orthorhombic BaMgGa3 (No. 22) / DFT-LDA / volume 22.4 A^3/atom
BaCdOSe (P63mc), +0.75% biaxial strain in the (0001) plane / r²SCAN+D4 (remark: without LO-TO splitting) / highest-frequency Γ mode without LO–TO splitting 513 cm^-1
Mn3Pd (Pm-3m) / optB88-vdW / computed energy gap 0.00 eV
trigonal BaCdCu2P2 (No. 164) / DFT-LDA / volume 18.2 A^3/atom
trigonal BaSi2 (No. 164) / DFT-LDA (remark: without LO-TO splitting) / highest-frequency Γ mode without LO–TO splitting 423 cm^-1 [measured: BaSi2 (orthorhombic, Pnma): highest zone-centre phonon = 486 cm⁻¹ (film, Raman microscopy)]
orthorhombic Ti2CdN (No. 63) / r2SCAN meta-GGA / computed energy gap 0.00 eV
tetragonal LiAgCl2 (No. 115) / AM05 / θD from elastic constants 158.5 K
tetragonal CdS (No. 136), ε_[110] = -3.6%, uniaxial / DFT (PBEsol) (remark: doubtful) / average high-frequency dielectric constant 5.984 / long-wavelength index of refraction (isotropic average) 2.446 [measured: unstrained CdS (P63mc): electronic permittivity = 5.32; unstrained CdS (wurtzite, P63mc): refractive index = 2.529]
monoclinic ZnSiP2 (No. 8) / DFT (PBEsol) / ω_max(Γ) of the simulation cell 509.6 cm^-1
SiSn (Cm), at 3 GPa / r2SCAN meta-GGA / DOS near EF (about ±0.2 eV) 0.035 states/eV per atom
monoclinic BaSr2LaO4 (No. 8) / MACE-MPA-0 (machine-learned potential) / volume 19.1 A^3/atom
rhombohedral KScSe2 (No. 166), cell parameters taken from KScS2 / r²SCAN+D3(BJ)-ATM / wavenumber of the lowest-lying optical phonon at the Brillouin zone centre (negative if imaginary) 149.6 cm^-1 / average high-frequency dielectric constant 6.280 / long-wavelength index of refraction (isotropic average) 2.506 / refractive index difference ne − no -0.452